DFT results

When tetragonal IrTe$_3$Y$_4$ (I4/mmm) is calculated with r2SCAN meta-GGA, the density of states within about 0.4 eV of the Fermi level is 0.712 states/eV per atom and the energy relative to the Cmmm order is 202.7 meV/atom. We ran SevenNet-l3i5 (machine-learned potential) on tetragonal CGe$_2$Y$_4$ (I4/mmm) (remark: without LO-TO splitting) and found that its highest zone-center phonon is 484 cm⁻¹. When CaTiAs2O8 (C2/m) is calculated with r2SCAN meta-GGA, the formation energy is -2.27 eV per atom. We ran HSE12s on hexagonal Fe$_6$Ge$_4$HfSi$_2$ (P6/mmm) and found that its magnetic moment is 0.00 μB per atom. We ran vdW-DF-cx on orthorhombic Ag$_3$AlLa$_2$ (Fmmm) (applied [001]–[010] shear of +2.25%) and found that its density of states within about 0.4 eV of the Fermi level is 0.823 states/eV per atom. We ran DFT (PBEsol) on cubic CoV (Pm$\bar{3}$m) (-1% uniaxial strain parallel to [110]) and found that its magnetic moment is 0.91 μB per atom. When tetragonal FeNiPd$_2$ (P4/mmm) is calculated with optB88-vdW+SOC, the density of states within about 0.2 eV of the Fermi level is 0.911 states/eV per atom, the largest spin moment on one atom is 3.092 μB and the largest orbital moment on one atom, in size is 0.072 μB. We ran rVV10 on SiSe2 (P-3m1) (+0.75% biaxial strain in the (0001) plane) and found that its volume is 22.6 Å³ per atom. As measured, unstrained SiSe2 (Ibam) has a volume of 28.28 Å³/atom (diffraction). When tetragonal Pb$_4$Se$_4$TeZn (I4mm) is calculated with PET-OMat-S (machine-learned potential), the volume is 29.8 Å³ per atom. We ran r2SCAN+rVV10 on tetragonal MnPb$_4$Se$_2$Te$_3$ (I4mm) (remark: not the ground state) and found that its largest spin moment on one atom is 4.586 μB. We ran HSEsol on cubic HgSe$_2$ (Fm$\bar{3}$m) (in the ZnSe$_2$ lattice) and found that its density of states within about 0.2 eV of the Fermi level is 0.537 states/eV per atom and its mean Fermi velocity is 9.029 10⁵ m/s. We ran r2SCAN meta-GGA on CdIn2SnAs3P (P1) and found that its density is 5.359 g/cm³, its mean distance to the nearest neighbour is 2.585 Å, its lattice constant a is 7.393 Å, its lattice constant b is 7.404 Å and its lattice constant c is 8.583 Å. When CsRb3P2Cl10 (Pmm2) is calculated with r2SCAN meta-GGA, the elastic Debye temperature is 171.5 K. We ran LAK on tetragonal In$_4$IrSc$_5$ (P4/mmm) (remark: doubtful: it includes the strain energy of another functional's geometry) and found that its formation energy is -0.60 eV per atom. We ran r2SCAN meta-GGA on orthorhombic As$_2$GaIn$_3$N$_2$ (Pmm2) and found that its formation energy is -0.06 eV per atom. When monoclinic ordered Si$_{0.5}$Ge$_{0.5}$O$_2$ (P2$_1$/c) is calculated with HSEsol, the calculated band gap is 5.11 eV. We ran PET-OMAD-S (machine-learned potential) on monoclinic Be$_2$KPb$_2$Rb$_3$ (Pm) and found that its bulk modulus is 14 GPa. We ran r2SCAN meta-GGA on Ti5C6 (Cmmm) (on the lattice of Ti5B6) and found that its mean distance to the nearest neighbour is 1.992 Å and its mean distance from the C site to its first shell of neighbours is 2.096 Å. When monoclinic La$_2$O$_6$ScY (P2$_1$/c) is calculated with HSE06 hybrid DFT, the lattice constant a is 5.757 Å, the lattice constant b is 5.944 Å, the lattice constant c is 10.08 Å, the density is 5.932 g/cm³, the mean distance to the nearest neighbour is 2.182 Å and the β of the conventional cell is 124.5 °. When trigonal S$_2$TiV (P$\bar{3}$m1) is calculated with PBEsol+DMFT, the calculated band gap is 0.00 eV. We ran DFT (PBEsol) on Nb5CrMn4 (P4/mmm) and found that its formation energy is -0.12 eV per atom. When hexagonal Co$_2$Mo$_3$Ni (P$\bar{6}$m2) is calculated with DFT (PBEsol), the calculated band gap is 0.00 eV. When rhombohedral tin selenide (SnSe) (R$\bar{3}$m) is calculated with optB88-vdW, the formation energy is -0.45 eV per atom. Experimentally, SnSe (Pnma) has a formation enthalpy of -83.27 kJ/mol (298 K, Knudsen effusion mass spectrometry). We ran optB88-vdW on tetragonal Cu$_2$Nb (I4/mmm) and found that its volume is 14.0 Å³ per atom.